Calculated properties

With DFT-PBEsol, we obtain for Sc$_3$SiS$_2$ (Immm) (-0.5% (001) biaxial strain) a calculated band gap of 0.00 eV. Calculations on In$_3$Al$_2$P$_2$N$_2$As (Pm) (under uniaxial strain of +3% in the [001] direction) with DFT-PBEsol yield an energy relative to the unstrained structure of 6.776 meV/atom and an applied uniaxial stress (σ > 0 for tension) of 3.833 GPa. With EV93, we obtain for BaMnSb$_2$ (P4/nmm) (in the SrMnSb$_2$ lattice) a net magnetic moment μ of 0.00 Bohr magnetons per atom. In the lab, TaFeSb (F-43m) shows a band gap of 0.53 eV (room-temperature FTIR reflectance). Calculations on TaFeSb (P63mc) with PBEsol+DMFT yield a calculated band gap of 0.00 eV. Calculations on Ba2OHI (P-1) (P-1 order with 57% unlike pairs) with r2SCAN50 yield a calculated band gap of 6.80 eV. Calculations on BaSe$_6$ (C2/c) with DFT-PBEsol (remark: doubtful: the gap is so narrow that the bands may be crossed or inverted) yield a calculated lowest direct bandgap of 0.207 eV. Calculations on RuCu$_3$Al$_5$ (I$\bar{4}$m2) ([100] axis strained by +2.4%, remaining dimensions unchanged) with DFT (r2SCAN) yield an average nearest-neighbor distance ⟨d$_{NN}$⟩ of 2.440 Å, a d$_{min}$(Al–first shell) of 2.415 Å and a maximum first-shell bond length around aluminum of 3.051 Å. With DFT (LDA), we obtain for MoW2Al6 (C222) (at 6 GPa) a calculated band gap of 0.00 eV.